According to r2SCAN, Gd(SeO3)F (P21/m) has a mean atomic volume of 17.4 A^3/atom.

According to r2SCAN, LiRe4O12 (I4/mmm) has a mean atomic volume of 12.0 A^3/atom.

According to r2SCAN, edgarbaileyite (Hg6Si2O7) has a mean atomic volume of 17.1 A^3/atom. In the lab, Hg6Si2O7 (C2/m) shows a volume of 16.74 Å³/atom (diffraction).

At the r2SCANh level, LuCd2TaO6 (C2/m) shows a mean atomic volume of 12.7 A^3/atom.

According to r2SCAN, CaPdCd2 (Cmcm) has a mean atomic volume of 22.2 A^3/atom.

At the PBE level, ordered BiBr0.5Cl2.5 (Cm) shows a mean atomic volume of 41.8 A^3/atom.

At the r2SCAN level, A-type ytterbium(III) oxide shows a mean atomic volume of 12.8 A^3/atom. Measurements on Yb2O3 (Ia-3) find a volume of 14.18 Å³/atom (diffraction).

According to r2SCAN+U+rVV10, Cu2MnI4 (I-42m) has a mean atomic volume of 31.3 A^3/atom.

At the r2SCAN level, Rb2CdO2 (Pbcn) shows a mean atomic volume of 21.2 A^3/atom.

At the PBE level, Sc4Ir11B5 (P4/m) shows a mean atomic volume of 13.6 A^3/atom.

According to r2SCAN, radium telluride (Fm-3m) has a mean atomic volume of 47.9 A^3/atom.

According to r2SCAN, La3BN4 (Pna21) has a mean atomic volume of 15.7 A^3/atom.

According to r2SCAN, SrCuCoF7 (C2/c) has a mean atomic volume of 14.1 A^3/atom.

According to r2SCAN, BaTi2O5 (Pmmn) has a mean atomic volume of 15.1 A^3/atom. As measured, BaTi2O5 (C2) has a volume of 12.70 Å³/atom (293 K, diffraction).

According to r2SCAN, Li4La3Sn4 (Immm) has a mean atomic volume of 25.2 A^3/atom.

At the PBE level, SrPtTl2 (Cmcm) shows a mean atomic volume of 26.6 A^3/atom.